Computed values

When Ga2AlN3 (alloy, P63mc) is measured, the band gap is 4.09 eV (film, photoluminescence peak). Within hybrid DFT (HSE06), Ga2AlN3 (Imm2) is found to have a computed direct band gap of 3.61 eV.